Calculated properties

With MACE-MPA-0 (machine-learned potential), we obtain for Co5Ni2Ge4 (P3m1) a c44 of 50.77 GPa, a Poisson's ratio from the Hill-averaged bulk and shear moduli of 0.342, a longitudinal sound velocity vl (polycrystalline) of 5.287 km s⁻¹, an aggregate shear-wave velocity VS of 2.589 km s⁻¹ and an elastic Debye temperature θD of 374.4 K.
With PET-OMat-S+D3(BJ) (machine-learned potential), we obtain for Sb4Te2S (R-3m) (remark: doubtful: it relaxed to a cell whose proportions differ from the given one's by over 8%) a c44 of 31.12 GPa and a Poisson's ratio from the Hill-averaged bulk and shear moduli of 0.308.
With PET-OMat-S (machine-learned potential), we obtain for TiCr2AlC2 (P63/mmc) a c44 of 131.7 GPa, a Poisson's ratio from the Hill-averaged bulk and shear moduli of 0.196, a longitudinal sound velocity vl (polycrystalline) of 7.848 km s⁻¹, an aggregate shear-wave velocity VS of 4.824 km s⁻¹ and an elastic Debye temperature θD of 713.5 K.
Calculations on RhCo6Pt (P4/mmm) with MACE-MPA-0 (machine-learned potential) yield a c44 of 138.6 GPa, a Poisson's ratio from the Hill-averaged bulk and shear moduli of 0.270, a longitudinal sound velocity vl (polycrystalline) of 5.616 km s⁻¹, an aggregate shear-wave velocity VS of 3.155 km s⁻¹ and an elastic Debye temperature θD of 454.8 K.
Calculations on IrNi4Ag3 (P3m1) with PET-OMat-S (machine-learned potential) yield a c44 of 30.27 GPa, a Poisson's ratio from the Hill-averaged bulk and shear moduli of 0.361, a longitudinal sound velocity vl (polycrystalline) of 4.378 km s⁻¹, an aggregate shear-wave velocity VS of 2.042 km s⁻¹ and an elastic Debye temperature θD of 284.4 K.
Calculations on ordered Cd0.375Zn0.625S0.75Se0.25 (P3m1) with Stillinger-Weber (force field) yield a c44 of 30.86 GPa, a Poisson's ratio from the Hill-averaged bulk and shear moduli of 0.303, a longitudinal sound velocity vl (polycrystalline) of 5.142 km s⁻¹, an aggregate shear-wave velocity VS of 2.732 km s⁻¹ and an elastic Debye temperature θD of 323.1 K.
Calculations on PdB (I41/amd) with r²SCAN (remark: doubtful: the cell is unstable against strain in DFT) yield a c44 of 4.15 GPa and a Poisson's ratio from the Hill-averaged bulk and shear moduli of 0.460.
Calculations on Ti2MoSi2 (P4/mbm) with PET-OMat-S (machine-learned potential) yield a c44 of 121.3 GPa, a Poisson's ratio from the Hill-averaged bulk and shear moduli of 0.236, a longitudinal sound velocity vl (polycrystalline) of 7.604 km s⁻¹, an aggregate shear-wave velocity VS of 4.468 km s⁻¹ and an elastic Debye temperature θD of 599.4 K.
Calculations on Fe3Ir2Ni5 (P3m1) with MACE-MPA-0 (machine-learned potential) yield a c44 of 60.78 GPa, a Poisson's ratio from the Hill-averaged bulk and shear moduli of 0.333, a longitudinal sound velocity vl (polycrystalline) of 5.126 km s⁻¹, an aggregate shear-wave velocity VS of 2.564 km s⁻¹ and an elastic Debye temperature θD of 371.1 K.
Calculations on Ba3Mg2Cu2Bi4 (P-3m1) with GGA-PBEsol yield a c44 of 26.89 GPa, a Poisson's ratio from the Hill-averaged bulk and shear moduli of 0.241, a longitudinal sound velocity vl (polycrystalline) of 3.243 km s⁻¹, an aggregate shear-wave velocity VS of 1.895 km s⁻¹ and an elastic Debye temperature θD of 198.8 K.
With PET-OMat-S (machine-learned potential), we obtain for Co4NiCu3 (R-3m) a c44 of 64.42 GPa, a Poisson's ratio from the Hill-averaged bulk and shear moduli of 0.316, a longitudinal sound velocity vl (polycrystalline) of 5.561 km s⁻¹, an aggregate shear-wave velocity VS of 2.883 km s⁻¹ and an elastic Debye temperature θD of 429.8 K.
Calculations on TaTi4W5 (P4/mmm) with PET-MAD-S 1.6 (machine-learned potential) yield a c44 of 41.13 GPa, a Poisson's ratio from the Hill-averaged bulk and shear moduli of 0.419, a longitudinal sound velocity vl (polycrystalline) of 4.284 km s⁻¹, an aggregate shear-wave velocity VS of 1.599 km s⁻¹ and an elastic Debye temperature θD of 213.6 K.
Calculations on Ti2O3 (Ia-3) with r²SCAN yield a c44 of 61.42 GPa, a largest on-site spin moment of 0.750 μ_B, a Poisson's ratio from the Hill-averaged bulk and shear moduli of 0.359, a longitudinal sound velocity vl (polycrystalline) of 8.025 km s⁻¹, an aggregate shear-wave velocity VS of 3.768 km s⁻¹ and an elastic Debye temperature θD of 572.9 K. Experimentally, Ti2O3 (corundum, R-3c) has a Debye temperature of 674 K (calorimetric). Experimentally, Ti2O3 (α-Al2O3 type, R-3c) has a Poisson's ratio of 0.302 (296 K, Hill average of single-crystal constants, ultrasonic pulse), a longitudinal speed of sound of 8.523 km/s (300 K, Hill average of single-crystal constants, ultrasonic pulse) and a transverse speed of sound of 4.529 km/s (300 K, Hill average of single-crystal constants, ultrasonic pulse).
Calculations on Mg2Sc2Ti (I4/mmm) with PET-OMAD-S (machine-learned potential) (remark: doubtful: it relaxed to a cell whose proportions differ from the given one's by over 8%) yield a c44 of 44.64 GPa, a Poisson's ratio from the Hill-averaged bulk and shear moduli of 0.287, a longitudinal sound velocity vl (polycrystalline) of 5.353 km s⁻¹, an aggregate shear-wave velocity VS of 2.924 km s⁻¹ and an elastic Debye temperature θD of 349.1 K.
With r²SCAN, we obtain for Y3Co7Pt2 (R-3m) a c44 of -22.04 GPa and a largest on-site spin moment of 1.721 μ_B.
With MACE-MPA-0 (machine-learned potential), we obtain for CaNiPH (P63mc) a c44 of 32.65 GPa, a Poisson's ratio from the Hill-averaged bulk and shear moduli of 0.319, a longitudinal sound velocity vl (polycrystalline) of 5.718 km s⁻¹, an aggregate shear-wave velocity VS of 2.951 km s⁻¹ and an elastic Debye temperature θD of 398.8 K.
Calculations on CoRh3P4S4 (R3) with PET-OMat-S (machine-learned potential) yield a c44 of 124.8 GPa, a Poisson's ratio from the Hill-averaged bulk and shear moduli of 0.220, a longitudinal sound velocity vl (polycrystalline) of 7.152 km s⁻¹, an aggregate shear-wave velocity VS of 4.284 km s⁻¹ and an elastic Debye temperature θD of 575.4 K.
With MACE-MPA-0 (machine-learned potential), we obtain for PtAl5 (P-3m1) (on the lattice of NiAl5) a c44 of 39.89 GPa, a Poisson's ratio from the Hill-averaged bulk and shear moduli of 0.366, a longitudinal sound velocity vl (polycrystalline) of 5.648 km s⁻¹, an aggregate shear-wave velocity VS of 2.596 km s⁻¹ and an elastic Debye temperature θD of 351.8 K.
Calculations on Pt4AuNi5 (P4/mmm) with EAM (force field) yield a c44 of 79.84 GPa, a Poisson's ratio from the Hill-averaged bulk and shear moduli of 0.376, a longitudinal sound velocity vl (polycrystalline) of 4.058 km s⁻¹, an aggregate shear-wave velocity VS of 1.810 km s⁻¹ and an elastic Debye temperature θD of 259.3 K.
Calculations on ordered Mg0.25Hg0.5Zn0.25Se (R3m) with PET-OMat-S (machine-learned potential) yield a c44 of 15.06 GPa, a Poisson's ratio from the Hill-averaged bulk and shear moduli of 0.334, a longitudinal sound velocity vl (polycrystalline) of 3.356 km s⁻¹, an aggregate shear-wave velocity VS of 1.676 km s⁻¹ and an elastic Debye temperature θD of 184.5 K.
Calculations on Ni2Ag2In5Bi (P3m1) with PET-OMat-S (machine-learned potential) yield a c44 of 14.27 GPa, a Poisson's ratio from the Hill-averaged bulk and shear moduli of 0.389, a longitudinal sound velocity vl (polycrystalline) of 3.071 km s⁻¹, an aggregate shear-wave velocity VS of 1.309 km s⁻¹ and an elastic Debye temperature θD of 157.8 K.
Calculations on NbMnGaC (P-6m2) with MACE-MPA-0 (machine-learned potential) yield a c44 of 103.3 GPa, a Poisson's ratio from the Hill-averaged bulk and shear moduli of 0.283, a longitudinal sound velocity vl (polycrystalline) of 6.311 km s⁻¹, an aggregate shear-wave velocity VS of 3.471 km s⁻¹ and an elastic Debye temperature θD of 494.8 K.
Calculations on WOs2Ni (P4/mmm) with MACE-MPA-0 (machine-learned potential) yield a c44 of 181.6 GPa, a Poisson's ratio from the Hill-averaged bulk and shear moduli of 0.301, a longitudinal sound velocity vl (polycrystalline) of 5.404 km s⁻¹, an aggregate shear-wave velocity VS of 2.883 km s⁻¹ and an elastic Debye temperature θD of 400.8 K.
With PET-MAD-S 1.6 (machine-learned potential), we obtain for InAlBAs3 (P3m1) (P3m1 order with 50% unlike pairs) a c44 of 38.06 GPa, a max. Γ phonon freq. (computed cell) of 606.0 1/cm, a ΔE relative to the P3m1 ordered structure (33% unlike pairs) of -33.75 meV/atom, a Poisson's ratio from the Hill-averaged bulk and shear moduli of 0.259, a HV (empirical estimate) of 6.354 GPa and a longitudinal sound velocity vl (polycrystalline) of 5.137 km s⁻¹.
With MACE-MPA-0 (machine-learned potential), we obtain for LuTiZr6 (P-6m2) a c44 of 36.61 GPa, a Poisson's ratio from the Hill-averaged bulk and shear moduli of 0.314, a longitudinal sound velocity vl (polycrystalline) of 4.406 km s⁻¹, an aggregate shear-wave velocity VS of 2.295 km s⁻¹ and an elastic Debye temperature θD of 268.9 K.
Calculations on Hf6CN2 (P-31m) with SevenNet-0 (machine-learned potential) yield a c44 of 29.81 GPa, a Poisson's ratio from the Hill-averaged bulk and shear moduli of 0.368, a longitudinal sound velocity vl (polycrystalline) of 4.338 km s⁻¹, an aggregate shear-wave velocity VS of 1.983 km s⁻¹ and an elastic Debye temperature θD of 264.9 K.
Calculations on In6C3N2 (R-3m) with MACE-MPA-0 (machine-learned potential) yield a c44 of 27.00 GPa, a Poisson's ratio from the Hill-averaged bulk and shear moduli of 0.325, a longitudinal sound velocity vl (polycrystalline) of 4.574 km s⁻¹, an aggregate shear-wave velocity VS of 2.330 km s⁻¹ and an elastic Debye temperature θD of 302.1 K.
Calculations on wurtzite HgSe (P63mc) with Stillinger-Weber (force field) yield a c44 of 17.02 GPa, a Poisson's ratio from the Hill-averaged bulk and shear moduli of 0.337, a longitudinal sound velocity vl (polycrystalline) of 3.050 km s⁻¹, an aggregate shear-wave velocity VS of 1.511 km s⁻¹ and an elastic Debye temperature θD of 166.0 K. When HgSe (F-43m) is measured, the Poisson's ratio is 0.361 (isotropic average of measured elastic constants). When HgSe (sphalerite, F-43m) is measured, the Debye temperature is 153 K (0 K).
With PET-OMat-S (machine-learned potential), we obtain for Ti2PdNi3Al2 (P3m1) a c44 of 36.93 GPa, a Poisson's ratio from the Hill-averaged bulk and shear moduli of 0.344, a longitudinal sound velocity vl (polycrystalline) of 5.841 km s⁻¹, an aggregate shear-wave velocity VS of 2.851 km s⁻¹ and an elastic Debye temperature θD of 395.4 K.
With SevenNet-0 (machine-learned potential), we obtain for NiPt2Cu4 (R3m) a c44 of 13.78 GPa, a Poisson's ratio from the Hill-averaged bulk and shear moduli of 0.404, a longitudinal sound velocity vl (polycrystalline) of 4.060 km s⁻¹, an aggregate shear-wave velocity VS of 1.628 km s⁻¹ and an elastic Debye temperature θD of 233.2 K.
Calculations on Ti4CrMoFe2 (P4/mmm) with PET-OMat-S (machine-learned potential) yield a c44 of 59.77 GPa, a Poisson's ratio from the Hill-averaged bulk and shear moduli of 0.312, a longitudinal sound velocity vl (polycrystalline) of 6.027 km s⁻¹, an aggregate shear-wave velocity VS of 3.148 km s⁻¹ and an elastic Debye temperature θD of 433.9 K.
With PET-MAD-S 1.6 (machine-learned potential), we obtain for Pd6AuCu (P4/mmm) a c44 of 60.52 GPa, a Poisson's ratio from the Hill-averaged bulk and shear moduli of 0.377, a longitudinal sound velocity vl (polycrystalline) of 4.177 km s⁻¹, an aggregate shear-wave velocity VS of 1.859 km s⁻¹ and an elastic Debye temperature θD of 253.8 K.